Computed values

- rhombohedral francium ruthenium fluoride (FrRuF6) (R-3, no. 148): DFT-r2SCAN total magnetic moment per atom 0.38 μB/atom
- monoclinic GaInCdSe2Te2 (C2, no. 5), -1.2% uniaxial strain parallel to [001]: DFT-r2SCAN (remark: without LO-TO splitting) maximum zone-center phonon frequency (no LO-TO splitting) 236 1/cm
- tetragonal zirconium palladium antimonide (ZrPd6Sb) (P4/mmm, no. 123): PET-OMAD-S (machine-learned potential) E_form -0.63 eV per atom
- cubic copper silver phosphide (CuAgP) (F-43m, no. 216): DFT-HSE06 volume 16.3 Å³ per atom
- LiHSe (Ama2): optPBE-vdW E_form -0.67 eV per atom
- trigonal Sn7Ge4Si (P3m1, no. 156), +2.4% (0001) biaxial strain: MACE-MPA-0 (machine-learned potential) volume 30.6 Å³ per atom
- F (Fmmm), at 1 GPa: SevenNet-l3i5+D3(BJ) (machine-learned potential) (remark: doubtful: it relaxed to a cell whose proportions differ from the given one's by over 8%) lowest zone-center optical phonon frequency (negative if imaginary) -139.5 1/cm
- tetragonal ordered Ba0.5Sr0.5Cl2 (P4/mmm, no. 123): MS0 computed energy band gap 5.90 eV
- tetragonal MgRb2SiS4 (I-42m, no. 121): BLYP lowest zone-center optical phonon frequency (negative if imaginary) 23.81 1/cm
- chalcopyrite CuInS2 (I-42d), -1.5% biaxial strain in the (001) plane: SOGGA volume 20.3 Å³ per atom [experiment: unstrained CuInS2 (I-42d): volume 21.20 Å³/atom (diffraction)]
- β-cristobalite SiO2 (I-42d, no. 122), ε = +2% along [110], all other strain components zero: DFT-HSE06 computed smallest direct gap 7.595 eV [experiment: unstrained SiO2 (P42/mnm): optical gap 8.75 eV (single crystal, 290 K, optical absorption threshold)]
- palmierite-type Ba3Nb2O8 (R-3m), -1% biaxial strain in the (10-10) plane: DFT-PBEsol energy difference ΔE with respect to the unstrained lattice 1.556 meV atom⁻¹, ⟨σ∥⟩ (tension positive) -1.482 GPa
- aluminum arsenide (AlAs), +1.5% (110) biaxial strain, out-of-plane dimension fixed: TM energy difference ΔE with respect to the unstrained lattice 5.699 meV atom⁻¹, ⟨σ∥⟩ (tension positive) 2.620 GPa
- Cu2Sb-type MnAlGe (P4/nmm), -2% biaxial strain in the (110) plane: DFT-PBEsol total magnetic moment per atom 0.56 μB/atom [experiment: MnAlGe (P4/nmm): net moment 0.567 μB/atom (extrapolated to 0 K, by magnetisation measurements, on a single crystal)]
- hexagonal palladium gold oxide (PdAuO2) (P63/mmc, no. 194): MS2 DOS near EF (about ±0.2 eV) 0.632 states/eV per atom
- monoclinic IBrCl2 (Cm, no. 8): HSE06+D3(BJ) volume 34.5 Å³ per atom